{"compound": "HfPtAu7", "space_group": "Imm2", "method": "DFT (r2SCAN)", "mean atomic volume [Å3/atom]": 17.6}
{"compound": "Ir3Co", "space_group": "I4/mmm, no. 139", "method": "DFT (r2SCAN)", "remark": "doubtful", "mean atomic volume [Å3/atom]": 13.6}
{"compound": "MgHg3SeSTe2", "space_group": "Cm, no. 8", "method": "MACE-MPA-0 (machine-learned potential)", "mean atomic volume [Å3/atom]": 32.1}
{"compound": "Cu2CrGeSe4", "space_group": "I-42m, no. 121", "method": "DFT-PBEsol", "mean atomic volume [Å3/atom]": 21.6}
{"compound": "SnGe4Pb7", "space_group": "P3m1, no. 156", "method": "DFT-PBEsol", "mean atomic volume [Å3/atom]": 27.1}
{"compound": "Pd6SbTe2", "space_group": "I4mm, no. 107", "system": "at 5 GPa", "method": "DFT (r2SCAN)", "mean atomic volume [Å3/atom]": 18.4}
{"compound": "MoRu6", "space_group": "C2/m, no. 12", "method": "SevenNet-l3i5 (machine-learned potential)", "mean atomic volume [Å3/atom]": 14.2}
{"compound": "Mo3Se4Te2", "space_group": "P3m1, no. 156", "method": "CHGNet 0.3.0+D3(BJ) (machine-learned potential)", "mean atomic volume [Å3/atom]": 21.5}
{"compound": "PtAu5", "space_group": "P-62m, no. 189", "system": "-3% uniaxial strain along [1-100]", "method": "EAM (force field)", "mean atomic volume [Å3/atom]": 17.3}
{"compound": "CaNi2Sb2O4Se2", "space_group": "I4/mmm, no. 139", "system": "-2.4% uniaxial strain along [110]", "method": "r2SCAN+rVV10", "mean atomic volume [Å3/atom]": 16.0}
{"compound": "MoRu3Ni2", "space_group": "Amm2, no. 38", "system": "+1% uniaxial strain along [100]", "method": "rev-vdW-DF2", "mean atomic volume [Å3/atom]": 13.2}
{"compound": "Al5Ga2P6As", "space_group": "R3m, no. 160", "system": "at 3 GPa", "method": "hybrid DFT (HSE06)", "mean atomic volume [Å3/atom]": 20.1}
{"compound": "Zn3Sn3Se5Te", "space_group": "C2/m", "method": "PET-MAD-S 1.6 (machine-learned potential)", "mean atomic volume [Å3/atom]": 24.0}
{"compound": "ZrMn6GaPb5", "space_group": "P-6m2, no. 187", "method": "DFT (r2SCAN)", "remark": "not the ground state", "mean atomic volume [Å3/atom]": 20.5}
{"compound": "MgVO3", "space_group": "R-3, no. 148", "system": "spins ferromagnetic", "method": "hybrid DFT (HSE06)", "mean atomic volume [Å3/atom]": 9.9, "experiment": "MgVO3 (Cmmm): volume = 13.88 Å³/atom (diffraction)"}
{"compound": "LuPt2Al2", "space_group": "P4/nmm, no. 129", "method": "SevenNet-0 (machine-learned potential)", "mean atomic volume [Å3/atom]": 18.1}
{"compound": "CsIrS2", "space_group": "R3m, no. 160", "method": "hybrid DFT (HSE06)", "mean atomic volume [Å3/atom]": 22.3}
{"compound": "V3Mn2ReCo3Pt3", "space_group": "P-1, no. 2", "system": "-1.5% biaxial strain in the (100) plane", "method": "DFT (r2SCAN)", "remark": "doubtful", "mean atomic volume [Å3/atom]": 13.1}
{"compound": "Pd2SeS3", "space_group": "P21", "system": "-1.6% biaxial strain in the (001) plane", "method": "r2SCAN+rVV10", "mean atomic volume [Å3/atom]": 19.7}
{"compound": "Ti6Si2BC", "space_group": "C2/m, no. 12", "method": "DFT-PBEsol", "mean atomic volume [Å3/atom]": 13.6}
{"compound": "Cr2N", "space_group": "Pbcn, no. 60", "method": "DFT (r2SCAN)", "mean atomic volume [Å3/atom]": 9.4, "experiment": "Cr2N (P-31m): volume = 9.97 Å³/atom (diffraction)"}
{"compound": "AgI3", "space_group": "R-3m, no. 166", "system": "at 3 GPa", "method": "DFT (r2SCAN)", "mean atomic volume [Å3/atom]": 35.3}
{"compound": "Pd5Ag2Te", "space_group": "I4mm, no. 107", "system": "+2.4% uniaxial strain along [001]", "method": "HISS", "mean atomic volume [Å3/atom]": 16.6}
{"compound": "Zr4HfAlN6", "space_group": "C2/m, no. 12", "system": "+1% biaxial strain in the (001) plane", "method": "PET-OMAD-S (machine-learned potential)", "mean atomic volume [Å3/atom]": 12.7}